First-principles data

compound; symmetry; theory; result; experiment
BaAgBi3; I4mm; DFT (r2SCAN); formation energy -0.38 eV per atom; -
NaInSe2; R-3m, no. 166; DFT (r2SCAN); volume 24.1 Å³ per atom; volume 23.79 Å³/atom (diffraction)